DFT results

Crystal	Symmetry	Case	Functional	Remark	Mean atomic volume [A^3/atom]	expt.
CdPSe3	R-3, rhombohedral	+2% biaxial strain in the (0001) plane	rev-vdW-DF2	-	25.6	-
Mo3ReS4Se4	Pm, monoclinic	-	r2SCAN+D3(BJ)	-	19.1	-
RbCuTaN2	P-4m2	-	GGA-PBE	-	18.8	-
Th2Si	I4/mcm	-	GGA-PBEsol	-	26.0	-
rock-salt YAs	Fm-3m	at 3 GPa	r²SCAN	-	23.9	YAs (Fm-3m) at ambient pressure: volume 24.21 Å³/atom (diffraction)
BGa2Sb3	P3m1, trigonal	-	PBE+D3(BJ)	-	25.4	-
CSi5Sn2	Cmm2, orthorhombic	-2% uniaxial strain along [100]	GGA-PBEsol	-	20.1	-
alpha-cristobalite-like CO2	-	-	PET-MAD-S 1.6 (machine-learned potential)	-	7.5	CO2 (Pa-3): volume 14.82 Å³/atom (150 K, diffraction)
ScTe	P63/mmc	+1% uniaxial strain along [0001]	GGA-PBEsol	-	24.5	unstrained ScTe (P63/mmc): volume 24.71 Å³/atom (293 K, diffraction)
BInP2	P-4m2, tetragonal	-	PBE+D4	-	17.5	-
MoN2W	P4/mmm, tetragonal	-	GGA-PBE	-	10.3	-
CuO3SnZn	P4mm, tetragonal	-	rev-vdW-DF2	-	15.1	-
Cr2In	I4/mmm, tetragonal	-	LDA	-	13.8	-
AuCo3P6	R-3m, rhombohedral	-	GGA-PBE	-	14.0	-
Al2BiLaO6	I-42m, tetragonal	-	GGA-PBEsol	-	10.7	-
sphalerite (SZn)	-	-	GGA-PBEsol	-	19.2	volume 19.84 Å³/atom (diffraction)
InMnO3	P63/mmc	-2.4% biaxial strain in the (0001) plane	PBE+U	not the ground state	11.9	-
Sn4Ge7Si	P3m1	-	GGA-PBEsol	-	26.4	-
GeS	R3m, rhombohedral	+1.5% biaxial strain in the (0001) plane	PET-OMat-S (machine-learned potential)	-	21.3	unstrained GeS (Pnma): volume 20.48 Å³/atom (diffraction)
B2 AlRu	Pm-3m, cubic	+1% biaxial strain in the (001) plane	GGA-PBEsol	-	13.3	unstrained AlRu (Pm-3m): volume 13.39 Å³/atom (diffraction)
CaB6	Pm-3m	-	GGA-PBEsol	-	10.1	volume 10.17 Å³/atom (diffraction)
Ag	Fm-3m	-	SCAN	-	17.1	volume 16.87 Å³/atom (diffraction)
Al2PAs	R3m	-1% uniaxial strain along [1-100]	r2SCAN+D3(BJ)	-	21.3	-
Ag2PdPbO4	I-4m2	at 1.5 GPa	GGA-PBEsol	-	13.2	-